Compound	Space group	System	experiment	Method	Remark	Result
Cr1 Ga3 Te6	Cm	-	-	r2SCAN+rVV10	-	computed band gap 0.52 eV
B1 Cu2 Ga1 S4	I-42m	-	-	AFQMC on cohesion (against r2SCAN+rVV10)	-	correction by AFQMC to the cohesive energy -0.16 eV per atom
F5 Fe2	C2/c	-	-	r2SCAN+U	-	computed least direct gap 1.43 eV
F8 Mo1 Ti1	P-3	-	-	r2SCAN+U+rVV10	-	volume 14.8 Å³/atom
Be2 Mg1 N2	P-3m1	-	-	diffusion Monte Carlo on cohesion (with LDA's fixed nodes, against r2SCAN)	-	correction by diffusion Monte Carlo to the cohesive energy -0.21 eV per atom
Al1 O6 Sn1 Ta1	P21	-	-	r2SCAN+rVV10	-	density 7.36 g/cm³; energy above competing phases 19 meV/atom; cohesive energy 6.44 eV/atom
Si2 Sr1	P63mc	-	Si2 Sr1 (P4332): volume = 23.26 Å³/atom (diffraction)	r2SCAN+rVV10	-	volume 25.8 Å³/atom
SrCdAlF7	Pbca	-	-	r2SCAN+rVV10	-	computed least direct gap 5.77 eV
Rh1 Sb1 Se5 Zr1	Pm	-	-	r2SCAN+rVV10	-	energy of formation -0.83 eV/atom
Be1 K6 Si8	Pa-3	-	-	r2SCAN	-	volume 32.1 Å³/atom
Fe11 Si5	Pm-3m	-	-	r2SCAN	the magnetic order is undecided	largest atomic moment 2.81 μB; magnetisation 1.09 T; size of the spin polarisation at Fermi level 39 %; lead of parallel spins over the best other order 15 meV per magnetic atom
Fe2 Ni3 O12 Y3	Ia-3d	-	-	r2SCAN+U	-	volume 11.6 Å³/atom
Bi2 Co1 Cu1 O6	C2/m	-	-	r2SCAN+U+rVV10	-	volume 13.2 Å³/atom
Mg3 Ni1 O4	I4/mmm	plane: (0 1 0), along: 1 0 0	-	PBEsol	-	ideal shear strength 26.3 GPa; shear strain at the peak stress 25 %
Co2 Ge2 Mo1 Ti1	P-4m2	-	-	HSE06	-	computed band gap 0.90 eV
MnO	Pca21	-	MnO (rock-salt, Fm-3m): ordered moment = 4.7 μB (for Mn)	r2SCAN+U	-	largest atomic moment 4.02 μB; magnetisation 0.00 T; lead of parallel spins over the best other order -133 meV per magnetic atom